- WSTe (R3m, No. 160), +0.75% [0001]/[1-100] shear strain: PBE+D3(BJ) (remark: without LO-TO splitting) highest optical phonon frequency at Γ 396 1/cm
- MnCu<sub>7</sub>Sb<sub>4</sub> (Amm2, No. 38), +2% strain applied along the [001] axis: DFT (PBE) D(E) averaged from about 0.4 eV below to about 0.4 eV above E<sub>F</sub> 0.402 states/eV per atom, spin polarization near the Fermi level -15.85 %, maximum site-projected spin moment 3.189 Bohr magnetons, strain energy per atom 1.812 meV atom⁻¹, stress along the uniaxial loading direction (positive for tension) 1.801 GPa
- palladium (Pd): DFT (PBE) compression modulus 168 GPa [expt.: bulk modulus = 187 GPa (fcc)]
- HfTiGe<sub>2</sub>Si<sub>2</sub> (C2, No. 5), +1.2% (001) biaxial strain: MACE-MPA-0 (machine-learned potential) strain energy per atom 3.690 meV atom⁻¹, mean in-plane stress σ<sub>∥</sub> (positive = tensile) 3.001 GPa
- Sc<sub>2</sub>In<sub>3</sub>GaN<sub>6</sub> (Cm, No. 8), -1.2% (001) biaxial strain: DFT (PBEsol) electron effective mass m* 0.22 mₑ
- ordered Sn<sub>0.25</sub>Si<sub>0.75</sub>O<sub>2</sub> (Immm, No. 71), +3% (010) biaxial strain: DFT (PBE) theoretical E<sub>gap</sub> 2.6 eV
- indium phosphide (InP): PET-MAD-S 1.6 (machine-learned potential) volume 26 Å³ per atom [expt.: volume = 25.27 Å³/atom (diffraction)]
- HfMo<sub>3</sub>N<sub>4</sub> (P2/m, No. 10): MACE-MPA-0 (machine-learned potential) volume 11 Å³ per atom
- TiCu (P4/nmm, No. 129), -1.5% (001) biaxial strain: DFT-LDA volume 13 Å³ per atom [expt.: unstrained TiCu (P4/nmm): volume = 14.22 Å³/atom (diffraction)]
- zinc-blende tin carbide (F-43m, No. 216): GW (G0W0 from PBE) theoretical minimum direct band gap 1.222 eV
- boron arsenide (BAs) (P-6m2, No. 187): HSE06 hybrid DFT theoretical E<sub>gap</sub> 0.8 eV [expt.: BAs (cubic, F-43m): band gap = 1.81 eV]
- ScVAs<sub>2</sub> (R-3m, No. 166), -0.8% (0001) biaxial strain: DFT (PBEsol) lattice parameter along the a axis 3.691 angstrom, lattice parameter c 17.88 angstrom, theoretical density 5.805 g/cm^3, average nearest-neighbour interatomic distance 2.565 angstrom, shortest bond length from V to its first coordination sphere 2.529 angstrom, maximum first-shell V–neighbour separation r<sub>max</sub> 2.529 angstrom
- Mg<sub>2</sub>TiGeO<sub>6</sub> (R3, No. 146): DFT (PBE) lattice parameter along the a axis 5.063 angstrom, lattice parameter c 13.92 angstrom, theoretical density 4.274 g/cm^3, average nearest-neighbour interatomic distance 1.918 angstrom, shortest bond length from Ge to its first coordination sphere 1.868 angstrom, maximum first-shell Ge–neighbour separation r<sub>max</sub> 2.021 angstrom
- CsAuO2 (P63/mmc): DFT (PBEsol) volume 17 Å³ per atom
- Ru<sub>2</sub>Co<sub>3</sub>Au<sub>3</sub> (P4mm, No. 99): MS2 (remark: doubtful: it includes the strain energy of another functional's geometry) ΔE<sub>f</sub> 0.2 eV per atom
- LiSnTeSe (R3m, No. 160): DFT (PBE) (remark: without LO-TO splitting) highest optical phonon frequency at Γ 242 1/cm
- Cu2CdSnO4 (P-3m1), -0.8% biaxial strain in the (11-20) plane: r2SCAN meta-GGA volume 14 Å³ per atom
- HfNbAs4 (Cm): revPBE D(E) averaged from about 0.2 eV below to about 0.2 eV above E<sub>F</sub> 0.359 states/eV per atom
- 8H-silicon carbide, -0.75% (0001) biaxial strain: DFT (PBE) theoretical E<sub>gap</sub> 1.7 eV [expt.: unstrained SiC (8H, P63mc): band gap = 2.86 eV (indirect, exciton gap)]
- FeMn3Zn4 (P4/mmm), +3% biaxial strain in the (001) plane: PBE+rVV10L net spin moment 1.3 μ_B/atom
- tetragonal thorium diarsenide: PET-OMat-S (machine-learned potential) Voigt–Reuss–Hill shear modulus 37.01 GPa, Young's modulus (Voigt–Reuss–Hill average) 97.66 GPa, elastic stiffness c11 155.1 GPa, elastic stiffness c12 71.31 GPa, elastic stiffness c13 63.80 GPa, elastic stiffness c33 114.1 GPa
- InSbNAs (P3m1, No. 156): r2SCAN meta-GGA volume 23 Å³ per atom
- Ga<sub>3</sub>AsSb<sub>2</sub> (I-4m2, No. 119), +1.5% (001) biaxial strain: DFT-LDA volume 26 Å³ per atom
- HfTiSn2S8 (C2/m), +3% shear strain between [100] and [010]: DFT (PBE) strain energy per atom 1.747 meV atom⁻¹, shear stress σ<sub>s</sub> 0.802 GPa